{"compound": "D03 triiron silicide", "system": "(1 1 0)-oriented surface, 5.9 Å film", "method": "GGA-PBE", "average nearest-neighbor distance ⟨dNN⟩ [angstrom]": 2.410, "z_max − z_min of the slab's atomic positions [angstrom]": 4.000, "separation of the closest pair of atoms [angstrom]": 2.400}
{"compound": "MgAg3", "space_group": "I4/mmm", "method": "PET-OMAD-S (machine-learned potential)", "volume [Å3/atom]": 16.9, "lab value": "MgAg3 (Pm-3m): volume 17.34 Å³/atom (diffraction)"}